Calculated properties

With HSE06, we obtain for Mg₃ZnTe₄ (space group I-42m) a calculated smallest direct gap of 3.00 eV. Calculations on Bi₃InS₆ (space group R3m) with HSE06 yield a calculated smallest direct gap of 1.45 eV and a calculated band gap in the presence of spin-orbit coupling of 0.81 eV. With r2SCANh, we obtain for Ag7TaS6 (space group Pc) a calculated smallest direct gap of 1.65 eV, a calculated band gap in the presence of spin-orbit coupling of 1.64 eV, a mass density of 6.23 g cm⁻³ and a formation energy with respect to competing phases of 10 meV per atom. Calculations on AgP₃Se₆ (space group C2) with HSE06 yield a calculated smallest direct gap of 1.85 eV. With r2SCAN, we obtain for CaZrV2O8 (space group I-4m2) a calculated smallest direct gap of 2.89 eV. With HSE06+D3, we obtain for Cu₂ZnGeSe₂S₂ (space group Pmn2₁) a calculated smallest direct gap of 1.67 eV, a calculated band gap in the presence of spin-orbit coupling of 1.66 eV, a mass density of 5.16 g cm⁻³ and a formation energy with respect to competing phases of -1 meV per atom. In the lab, Cu2ZnGeSe2S2 (alloy, I-4) shows a band gap of 1.69 eV (film, external quantum efficiency edge). Calculations on CaSnGeO₅ (space group C2/c) with HSE06 yield a calculated smallest direct gap of 4.54 eV, a mass density of 5.01 g cm⁻³ and a formation energy with respect to competing phases of -16 meV per atom. With HSE06, we obtain for HfSnO₄ (space group Cmmm) a calculated smallest direct gap of 4.17 eV and a calculated band gap in the presence of spin-orbit coupling of 4.18 eV. With HSE06, we obtain for anatase titanium dioxide a calculated smallest direct gap of 3.99 eV. As measured, TiO2 (I41/amd) has a smallest direct gap of 3.5 eV (anatase). Calculations on Na4CrO5 (space group I4) with r2SCAN+U yield a calculated smallest direct gap of 1.43 eV. With HSE06, we obtain for Ca12V7MoO32 (space group P1) a calculated smallest direct gap of 2.15 eV. With HSE06, we obtain for Sr3SiO5 (space group I4/mcm) a calculated smallest direct gap of 5.59 eV and a calculated band gap in the presence of spin-orbit coupling of 5.56 eV. Calculations on CuCdF4 (space group I4/mcm) with r2SCAN+U+rVV10 yield a calculated smallest direct gap of 3.70 eV. With HSE06, we obtain for Cd₅TeSe₄ (space group R3m) a calculated smallest direct gap of 0.81 eV and a calculated band gap in the presence of spin-orbit coupling of 0.52 eV. In experiments on CdSe0.8Te0.2 (alloy, P63mc), the band gap is 1.56 eV (film, optical absorption) and the band gap is 1.56 eV (film, optical absorption). With HSE06, we obtain for Sr₃In₂P₄ (space group Pnnm) a calculated smallest direct gap of 1.34 eV, a calculated band gap in the presence of spin-orbit coupling of 1.33 eV, a mass density of 4.21 g cm⁻³ and a formation energy with respect to competing phases of -15 meV per atom. In the lab, it shows a density of 4.28 g/cm³ (orthorhombic, X-ray density). With HSE06, we obtain for CaSc₂O₄ (calcium scandate) (space group Pnma) a calculated smallest direct gap of 5.22 eV. With HSE06, we obtain for AgMg₂GaS₄ (space group Pmn2₁) a calculated smallest direct gap of 3.46 eV. Calculations on In₂SnTe (space group I-42d) with HSE06 yield a calculated smallest direct gap of 0.22 eV and a calculated band gap in the presence of spin-orbit coupling of 0.00 eV. Calculations on scheelite-type yttrium orthovanadate with r2SCAN yield a calculated smallest direct gap of 3.18 eV. In experiments on YVO4 (I41/amd), the optical gap is 4.0 eV (absorption edge, approximate). Calculations on Gd3GaO6 (space group Cmc21) with HSE06 yield a calculated smallest direct gap of 5.47 eV. Calculations on GaAl₂Te₃ (space group C2/m) with HSE06 yield a calculated smallest direct gap of 2.27 eV and a calculated band gap in the presence of spin-orbit coupling of 2.11 eV. With HSE06, we obtain for Pt(CH₅N)₂(C₅H₆ON₃)₂·4H₂O (space group P-1) a calculated smallest direct gap of 3.73 eV and a calculated band gap in the presence of spin-orbit coupling of 3.54 eV. With HSE06, we obtain for Y2CSe (space group P63/mmc) a calculated smallest direct gap of 0.99 eV and a calculated band gap in the presence of spin-orbit coupling of 0.40 eV. With HSE06, we obtain for Sr₅Ta₄O₁₅ (space group P-3m1) a calculated smallest direct gap of 4.48 eV. In experiments on it, the band gap is 4.75 eV (powder). With HSE06, we obtain for Bi₃SbTe₆ (space group P2₁/m) a calculated smallest direct gap of 0.98 eV, a calculated band gap in the presence of spin-orbit coupling of 0.54 eV, a mass density of 6.89 g cm⁻³ and a formation energy with respect to competing phases of 32 meV per atom. Calculations on HgGa₄As₄S (space group I-4) with HSE06 yield a calculated smallest direct gap of 0.89 eV and a calculated band gap in the presence of spin-orbit coupling of 0.78 eV. With HSE06, we obtain for Ag₃SbO₄ (space group P-43n) a calculated smallest direct gap of 0.64 eV and a calculated band gap in the presence of spin-orbit coupling of 0.45 eV. With HSE06, we obtain for Li₂Se₂ (lithium diselenide) (space group P-1) a calculated smallest direct gap of 1.77 eV. With HSEsol, we obtain for Mg₃Te₂Se (space group Cc) a calculated smallest direct gap of 3.13 eV, a mass density of 3.70 g cm⁻³ and a formation energy with respect to competing phases of 20 meV per atom. With HSE06, we obtain for Cu₂SiTe₃ (space group Cc) a calculated smallest direct gap of 1.00 eV. Calculations on half-Heusler FeTiTe with HSE06 yield a calculated smallest direct gap of 2.64 eV and a calculated band gap in the presence of spin-orbit coupling of 2.02 eV. With HSE06, we obtain for Sr₃Ta₂O₈ (space group C2/c) a calculated smallest direct gap of 5.67 eV, a mass density of 6.28 g cm⁻³ and a formation energy with respect to competing phases of 48 meV per atom.